First-principles data

DFT-HSE06 run on BiMgAuTe3 in P21/m, no. 11 finished: theoretical energy gap = 0.0 eV
DFT-HSE06 run on BaHfF6 in Fm-3m finished: theoretical energy gap = 9.1 eV
r2SCAN+U run on Rb3SrNp2O9 in P3m1, no. 156 finished: theoretical energy gap = 1.5 eV
DFT-r2SCAN run on Ti6RhP2 in P-62m, no. 189 finished: theoretical energy gap = 0.0 eV
DFT-HSE06 run on Mn5S8 in C2/m, no. 12 finished: theoretical energy gap = 0.0 eV
DFT-HSE06 run on Rb4Br3Cl in Pm-3m, no. 221 finished: theoretical energy gap = 5.7 eV
DFT-HSE06 run on SrTaO3 in P4/mbm, no. 127 finished: theoretical energy gap = 0.0 eV
DFT-HSE06 run on Cr2TiO8 in C2/c, no. 15 finished: theoretical energy gap = 3.7 eV
DFT-HSE06 run on Cs5Au4Br in Immm, no. 71 finished: theoretical energy gap = 2.8 eV
DFT-HSE06 run on Zr4GeTe4 in C2/m finished: theoretical energy gap = 0.0 eV
GW (G0W0 from r2SCAN) run on calcite-type CoCO3 finished: theoretical energy gap = 4.1 eV
DFT-HSE06 run on Ca2Ni3ZnP4 in P-4m2 finished: theoretical energy gap = 0.0 eV
DFT-HSE06 run on RbOs2O8 in P-1, no. 2 finished: theoretical energy gap = 0.0 eV
DFT-HSE06 run on MnF4 in I41/a, no. 88 finished: theoretical energy gap = 4.2 eV
r2SCAN+rVV10 run on Rb3Y2PaS6 in C2/m, no. 12 finished: theoretical energy gap = 0.0 eV
DFT-HSE06 run on SrZnPBr in R-3m finished: theoretical energy gap = 1.8 eV
DFT-r2SCAN run on TiW2Si6 in C222, no. 21 finished: theoretical energy gap = 0.0 eV
DFT-HSE06 run on AlCr3O6 in P-3m1 finished: theoretical energy gap = 2.7 eV
DFT-r2SCAN run on Mg2Sn9O13 in C2/m, no. 12 finished: theoretical energy gap = 0.0 eV
r2SCAN+rVV10 run on TlIn4Br5 in Immm, no. 71 finished: theoretical energy gap = 1.3 eV
DFT-r2SCAN run on Hf6Zn23Si in Fm-3m, no. 225 finished: theoretical energy gap = 0.0 eV
DFT-HSE06 run on MnSbS2Cl in C2/m, no. 12 finished: theoretical energy gap = 2.3 eV
r2SCAN+U run on Pb3FeF9·H2O in P-1 finished: theoretical energy gap = 3.1 eV
DFT-HSE06 run on Cr3Am(BO3)4 in C2, no. 5 finished: theoretical energy gap = 3.3 eV
DFT-HSE06 run on WSe2 in P-6m2, no. 187 finished: theoretical energy gap = 1.6 eV; vs experiment: WSe2 (2H, P63/mmc): band gap 1.3 eV (time-resolved ARPES)
DFT-HSE06 run on C14H10Br2CuN4 in P21/c finished: theoretical energy gap = 2.8 eV
DFT-HSE06 run on Tl2VF6 in Immm, no. 71 finished: theoretical energy gap = 3.0 eV
GW (G0W0 from r2SCAN) run on BaCa6O(PO4)4 in R-3m finished: theoretical energy gap = 7.2 eV
DFT-HSE06 run on KCr5Se8 in C2/m, no. 12 finished: theoretical energy gap = 0.9 eV
DFT-HSE06 run on Na3Ag4F8 in C2/m, no. 12 finished: theoretical energy gap = 0.0 eV
DFT-r2SCAN run on Ti4WIn3 in P4/mmm, no. 123 finished: theoretical energy gap = 0.0 eV
r2SCAN+U run on NiU2O6 in P321, no. 150 finished: theoretical energy gap = 2.3 eV